Task: estimate the r2SCAN result for Ir$_2$Co [C2/m].
Answer: lattice constant a 9.696 angstrom, b-axis lattice constant 2.692 angstrom, c lattice constant 6.293 angstrom, crystallographic density D$_x$ 18.50 g/cm^3, average nearest-neighbour interatomic distance 2.587 angstrom and angle β between the conventional lattice vectors a and c 104.3 deg

Q: What does r2SCAN give for Ag substituting for Zn (site 2 of 5) in Ca$_2$NiZn$_7$ [C222] (sublattice concentration 1/21)?
A: The lattice constant a is 5.734 angstrom, the b-axis lattice constant is 5.789 angstrom, the c lattice constant is 10.83 angstrom, the mean distance between the dopant and its 4 nearest neighbours is 2.607 angstrom and the relative change in volume per atom is 0.744 %.

Q: What does PBEsol give for Mg2LaCo9 [R-3m]?
A: The lattice constant a is 4.854 angstrom and the c lattice constant is 23.40 angstrom.

Q: What does r2SCAN give for Mg$_3$Y$_3$Cu$_2$Ga [P31m]?
A: The lattice constant a is 7.510 angstrom and the c lattice constant is 4.032 angstrom.

Q: What does r2SCAN give for K substituting for Sr in SrY$_2$Al$_9$ [R-3m] (sublattice concentration 1/4)?
A: The lattice constant a is 5.654 angstrom, the c lattice constant is 26.32 angstrom, the mean distance between the dopant and its 20 nearest neighbours is 3.521 angstrom and the relative change in volume per atom is 0.101 %.

Task: estimate the r2SCAN result for Ti substituting for Nb (site 1 of 5) in Nb$_{14}$VPt [P4/mmm] (sublattice concentration 1/28).
Answer: lattice constant a 6.525 angstrom, c lattice constant 6.536 angstrom, mean distance between the dopant and its 8 nearest neighbours 2.825 angstrom and relative change in volume per atom -0.299 %

Task: estimate the r2SCAN result for Mo substituting for Zn in wurtzite zinc sulfide [P6$_3$mc] (sublattice concentration 1/18).
Answer: lattice constant a 3.814 angstrom, c lattice constant 6.254 angstrom, mean distance between the dopant and its 4 nearest neighbours 2.359 angstrom and relative change in volume per atom 0.543 %

Task: estimate the r2SCAN result for Yb$_5$Au$_3$ [I4/mcm].
Answer: lattice constant a 7.675 angstrom and c lattice constant 14.07 angstrom
In experiments on it, a = 7.793, c = 14.26 Å (diffraction).

Task: estimate the HSE06 result for As substituting for N (site 2 of 2) in orthorhombic magnesium germanium nitride (sublattice concentration 1/16).
Answer: lattice constant a 5.621 angstrom, b-axis lattice constant 6.689 angstrom, c lattice constant 5.233 angstrom, mean distance between the dopant and its 4 nearest neighbours 2.363 angstrom and relative change in volume per atom 5.113 %

Q: What does r2SCAN give for Ba substituting for Sr in SrLaPd$_2$As$_2$ [P-3m1] (sublattice concentration 1/4)?
A: The lattice constant a is 4.356 angstrom, the c lattice constant is 8.548 angstrom, the mean distance between the dopant and its 12 nearest neighbours is 3.386 angstrom and the relative change in volume per atom is 1.406 %.

Task: estimate the r2SCAN result for Heusler ZrAu2In [Fm-3m].
Answer: lattice constant a 6.769 angstrom
As measured, it has a = 6.73 Å (diffraction).

Task: estimate the r2SCAN result for Se substituting for N in delta-tungsten mononitride (sublattice concentration 1/18).
Answer: lattice constant a 2.895 angstrom, c lattice constant 2.918 angstrom, mean distance between the dopant and its 6 nearest neighbours 2.424 angstrom and relative change in volume per atom 4.003 %

Task: estimate the r2SCAN result for Ti$_6$FeIn$_2$ [P-62m].
Answer: lattice constant a 7.634 angstrom and c lattice constant 3.127 angstrom

Task: estimate the HSE06 result for Sn substituting for Zn in wurtzite zinc selenide [P6$_3$mc] (sublattice concentration 1/18).
Answer: lattice constant a 4.055 angstrom, c lattice constant 6.702 angstrom, mean distance between the dopant and its 4 nearest neighbours 2.833 angstrom and relative change in volume per atom 2.918 %

Q: What does r2SCAN give for Sr substituting for K in KInH [R-3m] (sublattice concentration 1/8)?
A: The lattice constant a is 5.147 angstrom, the c lattice constant is 20.64 angstrom, the mean distance between the dopant and its 4 nearest neighbours is 2.721 angstrom and the relative change in volume per atom is -0.179 %.

Q: What does r2SCAN give for ordered Cs$_{0.5}$Rb$_{0.5}$C [Pnma]?
A: The lattice constant a is 8.260 angstrom, the b-axis lattice constant is 5.993 angstrom and the c lattice constant is 9.511 angstrom.

Task: estimate the r2SCAN result for Cl substituting for Se (site 3 of 3) in Sc$_5$TeSe$_5$ [P-1] (sublattice concentration 1/15).
Answer: lattice constant a 5.547 angstrom, b-axis lattice constant 6.747 angstrom, c lattice constant 7.816 angstrom, mean distance between the dopant and its 5 nearest neighbours 2.947 angstrom and relative change in volume per atom 0.307 %

Task: estimate the r2SCAN+D3(BJ) result for AgBrCl [Cm].
Answer: lattice constant a 7.333 angstrom, b-axis lattice constant 3.650 angstrom, c lattice constant 6.738 angstrom, crystallographic density D$_x$ 4.822 g/cm^3, average nearest-neighbour interatomic distance 2.514 angstrom and angle β between the conventional lattice vectors a and c 121.5 deg

Q: What does r2SCAN give for a substitutional Al impurity at the Ga site (next to 1 Ga and 3 Se) in a sheet of Ga3SSeTe (1 in 18)?
A: The lattice constant a is 3.831 angstrom, the b-axis lattice constant is 19.79 angstrom, the thickness between the outermost atoms is 4.946 angstrom, the mean distance between the dopant and its 4 nearest neighbours is 2.464 angstrom and the ΔA$_{atom}$/A$_{atom}$ is -0.016 %.

Task: estimate the r2SCAN result for N substituting for P (site 1 of 8) in ordered Ga$_{0.625}$Al$_{0.375}$P [Pm] (sublattice concentration 1/16).
Answer: lattice constant a 6.614 angstrom, b-axis lattice constant 3.822 angstrom, c lattice constant 12.66 angstrom, mean distance between the dopant and its 4 nearest neighbours 2.070 angstrom and relative change in volume per atom -3.335 %

Q: What does r2SCAN give for Zn substituting for Ni in CaYNi2As2 [P63/mmc] (1 in 12)?
A: The lattice constant a is 4.029 angstrom, the c lattice constant is 16.11 angstrom, the mean distance between the dopant and its 3 nearest neighbours is 2.396 angstrom and the relative change in volume per atom is 0.716 %.

Q: What does r2SCAN give for H substituting for O (site 1 of 4) in ordered Hf$_{0.5}$Ti$_{0.5}$WO$_4$ [Cmm2] (doped with 12.5% hydrogen) (remark: doubtful: two programs disagree under PBEsol)?
A: The lattice constant a is 6.785 angstrom, the mean distance between the dopant and its 3 nearest neighbours is 2.012 angstrom and the relative change in volume per atom is -0.960 %.

Q: What does r2SCAN give for Sr$_5$Pt$_2$Sn [Fmmm]?
A: The lattice constant a is 11.67 angstrom, the b-axis lattice constant is 11.67 angstrom and the c lattice constant is 15.37 angstrom.

Task: estimate the PBEsol result for B$_2$PAs [Cm] (biaxial ε$_∥$ = +1.2% in (10-10) ∥ {211}_cubic).
Answer: lattice constant a 5.674 angstrom, b-axis lattice constant 3.327 angstrom and c lattice constant 5.751 angstrom